Computed values

[PET-MAD-S 1.6+D3(BJ) (machine-learned potential)] Hg2AsI2 (P-1), at 4 GPa: V/N = 28.9 Å^3/atom
[HSE06] LaLu2Cu (P4mm, no. 99): V/N = 27.8 Å^3/atom
[r2SCAN+D3(BJ)] TiGeSi2O8 (Immm, no. 71), (001) in-plane biaxial strain of -0.8%: V/N = 8.6 Å^3/atom
[HSE06] CdAu2Al (P4/mmm, no. 123): V/N = 17.5 Å^3/atom
[WC] MgZn2Se3 (I-4m2, no. 119): V/N = 23.6 Å^3/atom
[r2SCAN+SOC] Sc8Zr2LiZn (I4/mmm, no. 139): V/N = 22.8 Å^3/atom
[optB88-vdW] HfPtPdZn (I-4m2, no. 119): V/N = 16.2 Å^3/atom
[PBEsol] Mg6HgS6Se (R3m, no. 160): V/N = 23.4 Å^3/atom
[PBEsol] LaYAgZn (F-43m, no. 216): V/N = 24.3 Å^3/atom
[r2SCAN+rVV10] Ta2TiRh9 (P-3m1, no. 164): V/N = 14.1 Å^3/atom
[rVV10] titanium ditelluride (Cm, no. 8): V/N = 28.5 Å^3/atom; vs lab value: TiTe2 (P-3m1): volume 26.76 Å³/atom (diffraction)
[r²SCAN] WPt2 (Immm), -1.5% uniaxial strain along [100]: V/N = 15.1 Å^3/atom
[PBEsol] AlB3N4 (P-43m, no. 215), ε_[110] = -1%, uniaxial: V/N = 6.9 Å^3/atom
[LDA] BeHgS2 (P-4m2, no. 115): V/N = 18.6 Å^3/atom
[LDA] BaSrHf3S8 (Cm, no. 8): V/N = 24.8 Å^3/atom
[PBEsol] CoCu3 (C2/m, no. 12): V/N = 11.1 Å^3/atom